First-principles data

Crystal, Space group, System, Method, Remark, Result, experimental value
elemental silicon, C2/m, (001) plane strained biaxially by -0.8%, modified Tersoff (force field), -, lowest zone-center optical phonon frequency (negative if imaginary) 88.73 cm^-1, -
Zr2Mn12GaSn11, P-6m2, -, GGA-PBE, -, lattice parameter a 5.371 Å; c-axis lattice parameter 17.84 Å, -
B2 CuZr, -, uniaxial strain ε = -1% along [110], EAM (force field), -, atomic volume 16.7 Å3/atom, -
t-tellurium, -, -, LDA, -, lattice parameter a 4.255 Å; c-axis lattice parameter 5.916 Å; mass per unit volume 6.852 g cm⁻³; average nearest-neighbor distance 2.892 Å, "a = 4.457, c = 5.927 Å (hexagonal), density = 6.24 g/cm³ (hexagonal-rhombohedral, metallic)"
wurtzite cadmium(II) telluride, -, -, HSE03, -, calculated lowest direct bandgap 1.399 eV, "CdTe (P63mc): band gap = 1.47 eV (film, UV-Vis absorption)"
Fe2CoPdNi4, Pmmm, uniaxial strain ε = -2.25% along [010], GGA-PBE, -, calculated E_gap 0.00 eV, -
NiPd2Zn, P4/mmm, -, GGA-PBEsol, doubtful, spin polarisation near the Fermi level -26.64 %; maximum site-projected spin moment 0.275 Bohr magnetons, -
sodium bismuth disulfide, R-3m, at 4.5 gigapascals, GGA-PBEsol, -, static relative permittivity 30.5, -
hexagonal close-packed aluminium, -, hcp (A3) input geometry, r²SCAN, -, average DOS within approximately ±0.2 eV of the Fermi level 0.390 states/eV per atom; energy relative to fcc 38.64 meV/atom, -
Ga4AlAsPSb3, P1, -, r²SCAN, -, calculated E_gap 0.81 eV, -
lithium nickel dioxide, C2/m, (100) plane strained biaxially by +4.5%, GGA-PBE, -, calculated E_gap 0.00 eV, unstrained LiNiO2 (R-3m): band gap = 0.4 eV (powder)
GaAlPAs, Pmm2, -, HSE03, -, calculated E_gap 1.88 eV, -